DFT results

compound; symmetry; system; theory; atomic volume [Å3/atom]; observed
Pd5Ge; C2/m; -; r2SCAN; 14.9; -
Au5Ge2As3; P-1; -; r²SCAN+rVV10; 20.4; -
Ti5W3In2; Cmmm; -; r2SCAN; 17.1; -
Li5Hf3Ti4Te14; P-3m1; -; r2SCAN; 26.0; -
TiRu3B2; Pmm2; -; r2SCAN; 11.2; -
Sr3La2As4; Cmcm; -; r2SCAN; 32.4; -
ordered Ba0.4Sr0.6O; C2/m; -; r2SCAN; 18.8; -
Ru2P2Se; P2_1/c; -; r²SCAN+rVV10; 15.2; -
Lu2RuO5; P4_2/m; NSP calculation; r2SCAN; 12.5; -
MgBe8P6; P2/m; -; r2SCAN; 13.6; -
Ta3Sb4; C2/m; -; r²SCAN+rVV10; 22.1; -
CuTaF8; C2/m; -; r²SCAN+rVV10; 12.1; -
FeS2; I-42d; -; r²SCAN+rVV10; 20.4; FeS2 (Pa-3): volume = 13.24 Å³/atom (diffraction)
Nb7Ge3; Pnma; -; r2SCAN; 17.4; -
NiSc2SbO6; P6_3/m; -; r²SCAN+U+rVV10; 11.8; -
PbMnZrO5; R-3; -; r²SCAN+U+rVV10; 12.2; -
SrZnO2; Cmcm; -; r²SCAN+U; 13.8; SrZnO2 (Pnma): volume = 13.90 Å³/atom (diffraction)
rutile-type VF2; -; -; r²SCAN+U; 12.5; volume = 12.44 Å³/atom (diffraction)
In2GeTe; P-4m2; NSP calculation; r²SCAN+rVV10; 32.2; -
Nb2MoO7; C2/m; -; r²SCAN+rVV10; 13.5; -
Ti3Nb3CdGa; R3; -; r²SCAN+rVV10; 17.2; -
Sc5Pt2Bi; C2/c; -; r2SCAN; 21.5; -
Th2GaAs; I4_1/amd; -; r²SCAN+rVV10; 27.6; -
Sc2InN3; I4/mmm; -; r2SCAN; 11.8; -